DFT results

Measurements on GaAlO3 (alloy, R-3c) find a band gap of 6.45 eV (film, XPS energy-loss onset). We ran DFT (LDA) on GaAlO3 (space group R3c) and found that its calculated VBM–CBM gap is 3.57 eV. When a neutral Se vacancy (site 3 of 5) in W4Se5Te3 (space group P1) (24-atom cell, from the pure elements) is calculated with DFT (LDA) (remark: doubtful: it includes the strain energy of another functional's geometry), the defect formation energy is 3.73 eV. When Sb substituting for Si in MoSiAs (space group P4/nmm) (1 in 8) is calculated with PW91 (remark: doubtful: it includes the strain energy of another functional's geometry), the substitution energy E_sub is 2.25 eV. We ran DFT-PBEsol on a (10-10)-oriented surface of InBi (indium monobismuthide) (space group #194) (7.2 Å film) and found that its E_surf is 0.23 J/m². We ran optB88-vdW on a sheet of BiSbBr6 (space group R3) (3 layers) and found that its conduction band minimum below the vacuum level is 4.73 eV. When S substituting for N in InBNSb (space group R3m) (1 in 7) is calculated with DFT-PBEsol, the lattice parameter a is 3.672 angstrom, the length of lattice vector c is 18.20 angstrom, the average distance from the impurity site to its closest neighbour is 1.928 angstrom and the change in cell volume per atom is 3.707 %. When a (001)-oriented slab of VO₂ (vanadium(IV) oxide) (about 7 Å thick) is calculated with DFT-PBE, the lattice parameter a is 6.489 angstrom, the lattice parameter b is 6.489 angstrom, the mean distance to the closest neighbouring atom is 1.835 angstrom and the distance between the outermost atomic planes is 5.660 angstrom. When a neutral Cu vacancy in IrCu4Al5 (space group P4/m) (30-atom cell, from the pure elements) is calculated with vdW-DF-cx (remark: doubtful: it includes the strain energy of another functional's geometry), the defect formation energy is 0.24 eV. We ran PET-OMAD-S (machine-learned potential) on ZrTiNbN₃ (space group #44) and found that its average volume per atom is 10.6 Å3/atom. When a Pb₅S₄Te(110) slab (space group #87) (6.7 Å film) is calculated with DFT-PBE, the conduction band minimum below the vacuum level is 3.37 eV. We ran DFT-PBE on Zn₂Hg₂S₃Se (space group #25) and found that its lattice parameter a is 4.077 angstrom, its lattice parameter b is 8.104 angstrom and its length of lattice vector c is 5.862 angstrom. We ran DFT (LDA) on neutral Zr on the Nb site in ZrNbCN (space group #160) (28-atom cell) and found that its density of states within about 0.4 eV of the Fermi energy is 0.305 states/eV per atom. We ran PET-OMat-S (machine-learned potential) on a neutral vacant Si site (site 4 of 5) in Ge₇Si₅ (space group #8) (36-atom cell, Ge-rich) and found that its defect formation energy is 2.56 eV. When a CoNiCu(110) slab (space group #107) (8.8 Å film) is calculated with DFT-PBE, the mean distance to the closest neighbouring atom is 2.436 angstrom, the distance between the top and bottom atomic planes of the slab is 7.124 angstrom and the shortest nearest-neighbor distance is 2.386 angstrom. We ran PET-OMat-S (machine-learned potential) on Cl substituting for Se (next to 3 Mo) in WMoSe2Te2 (space group P3m1) (1 in 8) (remark: doubtful: it includes the strain energy of another functional's geometry) and found that its substitution energy E_sub is 0.21 eV. We ran DFT-PBE on a (111)-oriented slab of In (indium metal) (about 10 Å thick) (remark: doubtful) and found that its density of states within about 0.2 eV of the Fermi energy is 0.379 states/eV per atom.